GGA-PBE run on CaMnSe3 [I4/m], +1.5% biaxial strain in the (110) plane (remark: not the ground state; doubtful: the cells may differ in a second way, such as a distortion that only some of them made, so their differences needn't come from the stated change) finished: density of states N(E) averaged over approximately E_F ± 0.2 eV = 0.259 states/eV per atom, spin polarization near the Fermi level = -28.24 %, largest on-site spin moment = 3.206 μ_B, strain energy = 1.179 meV per atom, half-trace of the in-plane stress tensor (compression negative) = 1.363 GPa
optB88-vdW run on La2Cl3I3 [Amm2], -0.75% uniaxial strain along [100] finished: strain energy = 0.266 meV per atom, applied uniaxial stress (σ > 0 for tension) = -0.354 GPa
r²SCAN run on alpha-Ti3Au [Pm-3m] finished: mean atomic volume = 16.7 Å3/atom; vs experimental value: volume 17.83 Å³/atom (diffraction)
HSE run on ordered Hg0.25Cd0.75S0.5Se0.5 [P3m1, trigonal] finished: calculated minimum direct energy gap = 0.882 eV
GGA-PBEsol run on MgSn2O5 [Cmcm, orthorhombic], under uniaxial strain of -1% in the [010] direction finished: strain energy = 0.851 meV per atom, applied uniaxial stress (σ > 0 for tension) = -2.007 GPa
PET-OMAD-S (machine-learned potential) run on ordered Sn0.2Si0.8C [R3m, rhombohedral] finished: Voigt–Reuss–Hill shear modulus = 143.9 GPa, polycrystalline Young's modulus (Hill) = 345.0 GPa, C11 = 398.0 GPa, C12 = 103.6 GPa, C13 = 59.43 GPa, C33 = 475.3 GPa
HSE06@PBE run on zincblende GaN [F-43m, cubic], -1.2% isotropic strain within the (001) plane finished: calculated electronic band gap = 3.07 eV; vs experimental value: unstrained GaN (cubic, F-43m): band gap 3.3 eV
r²SCAN run on 51R-SiC, +1.5% equibiaxial strain in (0001), other strain components zero finished: average nearest-neighbor distance = 1.896 angstrom, shortest C nearest-neighbour distance = 1.893 angstrom, longest C–neighbour distance in the first coordination sphere = 1.909 angstrom
PBE+U run on Na4VFe3O8 [C2/m, monoclinic] finished: total magnetic moment per atom = 0.81 μ_B/atom
PET-MAD-S 1.6 (machine-learned potential) run on In5NP2As2 [R3m] finished: C44 = 26.26 GPa
DFT-LDA run on BPO4 [I222, orthorhombic], under uniaxial strain of +1.5% in the [100] direction finished: effective mass of electrons = 0.65 mₑ
GGA-PBEsol run on HfZrGeO6 [P3m1, trigonal] finished: effective mass of electrons = 1.03 mₑ
r²SCAN run on MnFeGe2 [P21, monoclinic] finished: density of states N(E) averaged over approximately E_F ± 0.2 eV = 0.508 states/eV per atom, spin polarization near the Fermi level = -6.70 %, largest on-site spin moment = 2.711 μ_B
GGA-PBEsol run on Sn2Mo2N5F5 [Pm], +0.75% shear strain between [001] and [010] (remark: doubtful: the cells may differ in a second way, such as a distortion that only some of them made, so their differences needn't come from the stated change) finished: strain energy = -20.12 meV per atom, shear stress = 0.087 GPa
DFT-LDA run on CuGaO2 [P4mm, tetragonal] finished: density of states N(E) averaged over approximately E_F ± 0.2 eV = 0.356 states/eV per atom, mean carrier speed at the Fermi energy = 5.121 10⁵ m/s
optB88-vdW run on ScYGa2N4 [R3m, rhombohedral] finished: effective mass of electrons = 0.31 mₑ
r2SCAN+D4 run on ordered GaSe0.5S0.5 [P63mc, hexagonal] finished: mean atomic volume = 23.1 Å3/atom
GGA-PBE run on ScGa3B4O12 [R32, rhombohedral] (remark: doubtful) finished: hole effective mass (harmonic mean over directions) = 2.646 mₑ
PBE+D3(BJ) run on LiO8 [C2/m], -1% biaxial strain in the (001) plane finished: a = 7.912 angstrom, length of lattice vector b = 5.922 angstrom, c-axis lattice parameter = 4.224 angstrom, mass density = 2.427 g cm⁻³, average nearest-neighbor distance = 1.342 angstrom, shortest O nearest-neighbour distance = 1.244 angstrom
GGA-PBE run on TiCrB [P-62m, hexagonal] finished: mass density = 5.548 g cm⁻³, average nearest-neighbor distance = 2.290 angstrom, a = 6.059 angstrom, c-axis lattice parameter = 3.126 angstrom, mean first-shell distance at the B site = 2.333 angstrom
GGA-PBE run on CoCuInSb [Pmn21], +2.4% biaxial strain in the (001) plane finished: density of states N(E) averaged over approximately E_F ± 0.2 eV = 0.665 states/eV per atom, strain energy = 9.414 meV per atom, half-trace of the in-plane stress tensor (compression negative) = 3.333 GPa
HSE03 run on NiMn2SnO6 [R3] finished: largest on-site spin moment = 4.308 μ_B
GGA-PBEsol run on VTa2NbO8 [Cmmm, orthorhombic], -1% isotropic strain within the (010) plane finished: total magnetic moment per atom = 0.25 μ_B/atom
GGA-PBE run on RuSi2 [Fm-3m, cubic] finished: mass density = 5.707 g cm⁻³, average nearest-neighbor distance = 2.458 angstrom, a = 5.678 angstrom, mean Ru-site bond distance (CN = 8) = 2.458 angstrom
GGA-PBEsol run on Cd4ZnTe5 [Imm2], -3% biaxial strain in the (001) plane finished: calculated electronic band gap = 0.58 eV; vs experimental value: Cd0.8Zn0.2Te (alloy, F-43m): optical gap 1.57 eV (300 K, transmission cut-on energy, optical transmission)
GGA-PBEsol run on ordered Ge0.5Si0.5O2 [P-421m, tetragonal], +1% isotropic strain within the (001) plane finished: a = 4.348 angstrom, c-axis lattice parameter = 5.550 angstrom, mass density = 5.213 g cm⁻³, average nearest-neighbor distance = 1.793 angstrom, shortest O nearest-neighbour distance = 1.777 angstrom, longest O–neighbour distance in the first coordination sphere = 1.915 angstrom
r²SCAN run on GdYbAl2O6 [P-3m1, trigonal] (remark: 4f moments left out) finished: largest on-site spin moment = 6.741 μ_B
GGA-PBE run on CsNaI2 [P-3m1], on the lattice of CsInI2 finished: average nearest-neighbor distance = 3.629 angstrom, mean Na-site bond distance (CN = 6) = 3.514 angstrom
CHGNet 0.3.0 (machine-learned potential) run on CeSi [Pnma] finished: mean atomic volume = 22.9 Å3/atom; vs experimental value: volume 24.42 Å³/atom (diffraction)
GLLB-SC run on ordered Hf0.5Ti0.5GeO4 [C2/m, monoclinic], +1% isotropic strain within the (010) plane finished: hole effective mass (harmonic mean over directions) = 2.107 mₑ
DFT-LDA run on Zr2CS2 [I4/mmm, tetragonal], using the Ti2CS2 cell parameters (remark: doubtful) finished: density of states N(E) averaged over approximately E_F ± 0.2 eV = 0.104 states/eV per atom
GGA-PBEsol run on Sr2HfSnO6 [P4/m, tetragonal] finished: frequency of the lowest Γ-point optical mode (negative values denote imaginary frequencies) = 54.98 cm^-1, orientationally averaged electronic relative permittivity ε_r,∞ = 4.301, isotropically averaged refractive index n(λ → ∞) = 2.074, signed birefringence (n_ε − n_ω) = 0.008